DFT results

At the SevenNet-l3i5 (machine-learned potential) level, TaMoRh2 (P4/mmm) (2 + 2 superlattice) shows an atomic volume of 15 A^3/atom.
At the SevenNet-l3i5 (machine-learned potential) level, tetragonal CoSiGe (#125) (superlattice period 2 + 2) shows an atomic volume of 13 A^3/atom.
According to r²SCAN, Rb2KCu3AsP (R3m) has an atomic volume of 26 A^3/atom.
According to GGA-PBEsol, tetragonal HgInGaS4 (#82) (superlattice period 1 + 1) has an atomic volume of 24 A^3/atom.
According to LDA, tetragonal In2AsP (#123) (superlattice period 1 + 1) has an atomic volume of 21 A^3/atom.
According to GGA-PBEsol, monoclinic HfZrInN (#10) (superlattice period 1 + 1) has an atomic volume of 17 A^3/atom.
According to LDA+U, trigonal Sr2MnZnO2SeS (#156) (superlattice period 1 + 1) has an atomic volume of 19 A^3/atom.
According to EAM (force field), tetragonal FeCoNi2 (#123) has an atomic volume of 11 A^3/atom.
At the r²SCAN+D3(BJ) level, trigonal HfTiS4 (#164) (superlattice period 1 + 1) shows an atomic volume of 21 A^3/atom.
At the GGA-PBEsol level, tetragonal Ca2ZrSiO6 (#123) (superlattice period 1 + 1) shows an atomic volume of 12 A^3/atom.
At the SevenNet-l3i5 (machine-learned potential) level, SnSiO4 (Cmmm) shows an atomic volume of 10 A^3/atom.
At the PET-OMat-S (machine-learned potential) level, rhombohedral BaTiO3 shows an atomic volume of 14 A^3/atom. As measured, it has a volume of 12.83 Å³/atom (diffraction).
According to MACE-MPA-0 (machine-learned potential), monoclinic ScTi2Co (#11) has an atomic volume of 17 A^3/atom.
According to PET-MAD-S 1.6+D3(BJ) (machine-learned potential), Ir2TeSeF2 (P3m1) (1 + 1 superlattice) has an atomic volume of 18 A^3/atom.
At the MACE-MPA-0 (machine-learned potential) level, Ag4Pb2Se3S3 (Cm) (2 + 2 superlattice) shows an atomic volume of 28 A^3/atom.
At the r²SCAN level, A15 Nb3Si (#223) shows an atomic volume of 17 A^3/atom. Experiment gives Nb3Si (Pm-3m) a volume of 18.79 Å³/atom (diffraction).
According to PET-OMat-S (machine-learned potential), orthorhombic Lu2MnNi2 (#71) has an atomic volume of 17 A^3/atom.
At the LDA level, SrCaMgH6 (P-3m1) (2 + 2 superlattice) shows an atomic volume of 10 A^3/atom.
According to PET-OMat-S (machine-learned potential), Nb2Ru4TiAl (P4/mmm) (1 + 1 superlattice) has an atomic volume of 15 A^3/atom.
At the HSE level, monoclinic Ba2La2Cu2Se3S3 (#6) (superlattice period 1 + 1) shows an atomic volume of 28 A^3/atom.
At the GGA-PBEsol level, monoclinic Ni3Cu (#12) shows an atomic volume of 11 A^3/atom.
At the r²SCAN+D3(BJ) level, monoclinic CsKCAs2 (#8) (superlattice period 1 + 1) shows an atomic volume of 36 A^3/atom.
According to PET-OMat-S (machine-learned potential), rhombohedral Rb2ZrI3Br3 (#166) (superlattice period 2 + 2) has an atomic volume of 43 A^3/atom.
According to r²SCAN, B2 PtAl (#221) has an atomic volume of 14 A^3/atom.